Simulation summary

## LiNaNbO6Ta [C2, No. 5], -2% isotropic strain within the (100) plane
GGA-PBE results
lattice constant a: 5.228 Å
lattice constant b: 9.548 Å
lattice constant c: 5.266 Å
density: 5.121 g/cm³
mean distance to the nearest neighbour: 2.002 Å
shortest distance from Na to its first shell of neighbours: 2.287 Å

## Al6TaTi2 [C222, No. 21]
WC results
density of states within about 0.2 eV of the Fermi level: 1.087 states/eV per atom

## CdO3Sn2 [P4/nmm, No. 129]
r2SCAN+rVV10 results
density of states within about 0.4 eV of the Fermi level: 0.179 states/eV per atom

## GeSi3 [P3m1, No. 156]
LDA results
lowest optical phonon at the zone centre (negative if imaginary): 82.59 cm⁻¹

## BrCl2PbTl [Pmma, No. 51], under 3 GPa
LDA results
volume: 29.3 Å³/atom

## O5TaV [P2/m, No. 10], +3% isotropic strain within the (001) plane
HSEsol results
calculated smallest direct gap: 2.502 eV

## O6Si2Sn [C2, No. 5]
vdW-DF-C09 results
energy of formation: -2.29 eV/atom

## Mg2Zn3O5 [Imm2], -2.25% biaxial strain in the (001) plane, other dimensions held
GGA-PBEsol results
mean electron mass: 0.25 m_e

## AgCr2K3O8 [P-3m1, No. 164]
GGA-PBE results
calculated smallest direct gap: 2.304 eV

## scandium(III) nitride [Fm-3m, No. 225], lattice fixed to that of InN
GGA-PBE results
remark: without LO-TO splitting
top optical phonon: 145 cm-1
observed: ScN (Fm-3m): highest zone-centre phonon 340.7 cm⁻¹ (film, spectroscopic ellipsometry)

## O4SbTa [Cmmm, No. 65]
GGA-PBE results
volume: 14.0 Å³/atom
observed: O4SbTa (Pnna): volume 13.37 Å³/atom (diffraction)

## AgF6Na5 [P2/m, No. 10], +0.8% uniaxial deformation along [100]
PET-MAD-S 1.6 (machine-learned potential) results
energy relative to the unstrained cell: 0.159 meV/atom
uniaxial stress, positive in tension: 0.513 GPa